Simulation summary

Within DFT-PBEsol, Ni7Si (Fm-3m) is found to have a V/N of 10.4 Å³/atom.
Within DFT-r2SCAN, CaRh6GeP3 (P-6m2) is found to have a V/N of 14.4 Å³/atom.
As measured, LaPdIn2 (Cmcm) has a volume of 23.24 Å³/atom (diffraction). Within DFT-r2SCAN, LaPdIn2 (Cmcm) is found to have a V/N of 23.9 Å³/atom.
BiO48Sr7W16 (P1, #1) was studied in r2SCAN+U, where its V/N equals 14.3 Å³/atom.